| crystal | space group | system | measured | theory | remark | theoretical band gap [eV] |
|---|---|---|---|---|---|---|
| GaO8Si2V | No. 119 | - | - | mBJ | - | 1.85 |
| Zn2SeTe | P3m1 | - | ZnSe0.5Te0.5 (alloy, F-43m): band gap 2.3 eV | revPBE | - | 0.56 |
| tin zinc oxide (SnZn3O4) | No. 156 | - | - | BLYP | doubtful: the gap is so narrow that the bands may be crossed or inverted | 0.14 |
| Sb2Te3 | - | two-dimensional structure, +1% equibiaxial in-plane strain | - | PBE+D4 | - | 0.67 |
| magnesium zinc tin oxide (MgZnSn2O6) | No. 146 | +2% (11-20) biaxial strain | - | HSE06@PBE | - | 3.37 |
| aluminum oxide (Al2O3) | No. 160 | - | Al2O3 (phase not stated): band gap 8.85 eV (perpendicular orientation) | GW (G0W0@PBE) | - | 6.58 |
| intermetallic MnFeCo2Ni4 | No. 12 | uniaxial [001] strain of -2.4% | - | DFT (PBE) | - | 0.00 |
| wurtzite ZnO | P63mc | - | band gap 3.37 eV (wurtzite) | HSE06@PBE | - | 2.51 |
| AgCu3As4S4 | Pm | - | - | DFT (PBEsol) | - | 0.00 |
| titanium vanadium oxide (TiVO4) | No. 31 | +1.5% (001) biaxial strain | - | PBE+U | - | 1.28 |
| GeRu2Si | No. 4 | uniaxial [010] strain of +1.5% | unstrained RuSi0.5Ge0.5 (alloy, P213): band gap 0.2 eV (electrical transport) | DFT (PBE) | doubtful: the gap is so narrow that the bands may be crossed or inverted | 0.08 |
| HgZnSe2 | P3m1 | at 1 GPa | - | PBE0 | - | 1.40 |
| BrNSr2 | No. 166 | with the lattice vectors of Sr2NCl | - | PBE+D2 | - | 1.82 |
| B6P | No. 166 | - | band gap 3.3 eV (300 K, indirect) | DFT (LDA) | - | 2.44 |
| SnWS3Se | P3m1 | - | - | r²SCAN+D3(BJ) | - | 0.00 |
| AlB3N4 | No. 44 | at 2 GPa | - | GFN1-xTB (tight binding) | doubtful: it relaxed to a cell whose proportions differ from the given one's by over 8% | 0.53 |
| B2CNi2Y | No. 139 | +2% (001) biaxial strain, out-of-plane dimension fixed | unstrained B2CNi2Y (I4/mmm): band gap 0 eV (a metal, no gap) | DFT (PBE) | - | 0.00 |
| As5GaIn6N2 | No. 160 | - | - | DFT (PBEsol) | - | 0.00 |
| niobium carbide (NbC) | No. 187 | - | NbC (phase not stated): band gap 0 eV (a metal, no gap) | WC | - | 0.00 |
| sodium oxide (Na2O) | No. 224 | - | - | DFT (PBEsol) | - | 0.67 |
| AsCd2Cl | No. 187 | - | - | revTPSS | - | 0.00 |
| lanthanum scandium aluminum oxide (La2ScAlO6) | No. 123 | at 4.5 GPa | - | hybrid DFT (HSE06) | - | 4.38 |
| AsLiO5V | No. 62 | uniaxial [100] strain of +1.5% | - | DFT (PBE) | - | 0.44 |
| scandium gallium aluminum nitride (ScGa2AlN4) | No. 156 | at 16 GPa | - | GW (G0W0@PBE) | - | 4.04 |